Calculated properties

* MgNi2RhC (P4/mmm): r²SCAN volume per atom 11.6 Å³ per atom
* C18H13N3O3 (No. 2): r2SCAN+rVV10 volume per atom 9.5 Å³ per atom
* Ag3FeSc4 (No. 123): r²SCAN volume per atom 19.1 Å³ per atom
* Mg2AuGe (P4/mmm): r²SCAN volume per atom 18.3 Å³ per atom
* BiGaS6V2 (No. 11): r2SCAN+rVV10 volume per atom 20.5 Å³ per atom
* Na2HgZnF8 (P-1): r²SCAN volume per atom 13.9 Å³ per atom
* Al3Ca4Pd2 (No. 12): r²SCAN volume per atom 24.5 Å³ per atom
* C6H13InO3 (P1): r2SCAN+rVV10 volume per atom 9.5 Å³ per atom [experimental value: volume 10.25 Å³/atom (100 K, diffraction)]
* Cl2K2ORb2 (No. 139): r2SCAN+rVV10 volume per atom 30.1 Å³ per atom
* AuZn2 (No. 63): r²SCAN volume per atom 15.2 Å³ per atom
* AuIrNSr2 (No. 123): r²SCAN volume per atom 22.1 Å³ per atom
* Au6CaSr5 (No. 71): r²SCAN volume per atom 26.9 Å³ per atom
* PdAg8Au3 (P2/m): r²SCAN volume per atom 17.1 Å³ per atom
* Sc2CoGaSe (P4/nmm): r²SCAN volume per atom 18.1 Å³ per atom
* BiGePt (No. 198): r²SCAN volume per atom 21.9 Å³ per atom
* AlGaPt2Sr2 (No. 72): r²SCAN volume per atom 23.3 Å³ per atom